Simulation summary

| Crystal | Space group | System | Functional | Remark | Result | experiment |
|---|---|---|---|---|---|---|
| ordered Sb2Se1.5Te1.5 | - | freestanding sheet, biaxial strain ε_∥ = +1.5% | HSE06@PBE | - | VBM depth below vacuum 5.38 eV | - |
| Cd3In2GeO8 | #8 | - | PBE | doubtful | hole effective mass m_h* harmonically averaged over directions 5.327 m₀ | - |
| octalithium plumbate (Li8PbO6) | #148 | -0.8% [0001] uniaxial strain | PBEsol | doubtful | hole effective mass m_h* harmonically averaged over directions 1.532 m₀ | - |
| ordered In0.5Ga0.5S | #186 | ε_biax = +1.5% in the (0001) plane | PBE+D3(BJ) | - | hole effective mass m_h* harmonically averaged over directions 0.266 m₀; energy difference ΔE with respect to the unstrained lattice 3.219 meV/atom; average in-plane stress (tensile positive) 1.504 GPa | - |
| R8 germanium | #148 | at 2.5 GPa | GFN1-xTB (tight binding) | - | V/N 21.6 Å^3/atom | Ge (Fd-3m) at ambient pressure: volume = 22.63 Å³/atom (298 K, diffraction) |
| KBa4V3O12 | #229 | - | PBE+U | - | largest atomic spin magnetic moment 0.000 Bohr magnetons | - |
| ordered GaSe0.5S0.5 | - | freestanding sheet, biaxial strain ε_∥ = +3% | PBEsol | - | mean distance to the closest neighbouring atom 2.432 Å; vertical distance between the top and bottom atoms 4.621 Å; minimum first-shell distance around Ga 2.402 Å; distance from gallium to the furthest atom in its first coordination sphere 2.476 Å | - |
| strontium zinc tungstate (Sr2ZnWO6) | #14 | -0.75% [010] uniaxial strain | PBEsol | - | energy difference ΔE with respect to the unstrained lattice 0.385 meV/atom; σ (uniaxial, tension positive) -1.183 GPa | - |
| ordered Co2Si0.75Ge0.25 | #6 | ε_biax = +0.5% in the (001) plane | PBE | - | V/N 10.9 Å^3/atom | - |
| Lu2FeCo3 | #194 | - | PBE | - | lattice parameter a 5.085 Å; c lattice constant 7.980 Å | - |
| LiCuIBr | #156 | - | PBE+U+SOC | - | c33 35.14 GPa; c44 6.60 GPa | - |
| tantalum pentoxide (Ta2O5) | #59 | - | PBEsol | - | lattice parameter a 3.845 Å; b lattice parameter 13.01 Å; c lattice constant 3.868 Å; crystal density 7.583 g/cm3; mean distance to the closest neighbouring atom 1.929 Å; minimum first-shell distance around Ta 1.903 Å | Ta2O5 (α, tetragonal): density = 8.37 g/cm³ |
| Ti2Nb3N5 | #12 | +1% [100] uniaxial strain | r²SCAN | - | lattice parameter a 10.40 Å; b lattice parameter 3.037 Å; c lattice constant 7.502 Å; crystal density 7.185 g/cm3; mean distance to the closest neighbouring atom 2.142 Å; minimum first-shell distance around Nb 2.192 Å | - |
| ordered CdS0.5Se0.5 | #156 | +3% [0001] uniaxial strain | Stillinger-Weber (force field) | - | V/N 26.7 Å^3/atom | - |
| rubidium telluride (Rb2Te) | #225 | using the K2Te cell parameters | rSCAN | - | calculated bandgap 2.43 eV | unstrained Rb2Te (phase not stated): band gap = 3.3 eV |
| MnHfO2Br2 | #25 | +2.4% [010] uniaxial strain | rev-vdW-DF2 | - | largest atomic spin magnetic moment 4.352 Bohr magnetons; energy difference ΔE with respect to the unstrained lattice 4.833 meV/atom; σ (uniaxial, tension positive) 3.245 GPa | - |